cesium terbium selenide CsTbSe4 [P4/nbm, #125] by DFT-HSE06 (remark: 4f levels left out) → calculated band gap 1.27 eV
magnesium tin selenide Mg2SnSe4 [I-4, #82] by DFT-HSE06 → calculated band gap 2.34 eV
potassium magnesium antimonide KMgSb [P4/nmm, #129] by DD-r²SCANH with spin-orbit coupling → calculated band gap 2.18 eV
Y(NO3)3 [P2_1/c, #14] by DFT-HSE06 → calculated band gap 5.36 eV
Cr2GeO5 [Cmcm, #63] by DFT-HSE06 → calculated band gap 3.62 eV
Cu8Ga7RhO16 [P1] by DFT-HSE06 → calculated band gap 0.82 eV
CaCu4Ga2 intermetallic [P4_2/mnm, #136] by DFT-r2SCAN → calculated band gap 0.00 eV
Cu2BeSnSe4 [I-4] by DD-r²SCANH with spin-orbit coupling → calculated band gap 1.00 eV
bismuth scandium telluride BiScTe3 [R3m, #160] by DFT-HSE06 → calculated band gap 1.10 eV
RbLi2PSe4 [I-42m, #121] by DD-r²SCANH with spin-orbit coupling → calculated band gap 3.10 eV
YPtGa intermetallic [Pnma, #62] by DFT-r2SCAN → calculated band gap 0.00 eV
La36TaW5O72 [P-1] by DFT-HSE06 → calculated band gap 0.00 eV
Pb7Ti8SiO32 [Fmm2, #42] by DFT-HSE06 → calculated band gap 2.68 eV
Zr6C3O2 [C2/m] by DFT-PBEsol → calculated band gap 0.00 eV
Be8Sn7GeAs12P4 [P1, #1] by r²SCANh → calculated band gap 1.40 eV
alpha-SrSiO3 [C2/c] by G0W0 with spin-orbit coupling → calculated band gap 7.85 eV
indium gallium oxide In3GaO6 [R-3, #148] by DFT-HSE06 → calculated band gap 3.00 eV
(NH4)2NaGaF6 [Fm-3m, #225] by DD-r²SCANH with spin-orbit coupling → calculated band gap 12.34 eV
In2GeI8 [C2/m, #12] by DFT-HSE06 → calculated band gap 2.28 eV
mercury indium selenide HgIn4Se3 [Pmn2_1, #31] by DFT-HSE06 → calculated band gap 0.13 eV
silver copper sulfide Ag3CuS2 [I4_1/a, #88] by DD-r²SCANH with spin-orbit coupling → calculated band gap 2.00 eV; vs experiment: Ag3CuS2 (I41/amd): optical gap = 1.05 eV (at room temperature, by diffuse reflectance, on a powder)
La2FeO5 [P21/c] by DFT-HSE06 → calculated band gap 2.01 eV
Zn5Se4S [R3m, #160] by G0W0 with spin-orbit coupling → calculated band gap 2.69 eV; vs experiment: ZnS0.2Se0.8 (P63mc): band gap = 2.84 eV (nanostructure, UV-vis absorption edge)
Zn12TiGe5O24 [P1, #1] by r²SCANh → calculated band gap 3.87 eV